ZnIn2Se4 (space group I-4) by HSEsol -> V/N 26.5 Å3/atom [expt.: volume 26.60 Å³/atom (diffraction)]
SnMgCu2S4 (space group No. 82) by DFT (r2SCAN) -> V/N 20.6 Å3/atom
AlOF (space group No. 59) by r2SCAN+rVV10 -> V/N 9.7 Å3/atom
VSr4Sb3O14 (space group No. 26) by r2SCAN+U -> V/N 13.4 Å3/atom
Na3As-type Rb3As, without spin polarization by DFT (PBE) -> V/N 44.9 Å3/atom
TeSe2 (space group No. 10) by r2SCAN+D4 -> V/N 30.3 Å3/atom
LiCd2AlS4 (space group Pm) by HSEsol -> V/N 21.8 Å3/atom
Fe2K2O5 (space group No. 12) by r2SCAN+U -> V/N 13.9 Å3/atom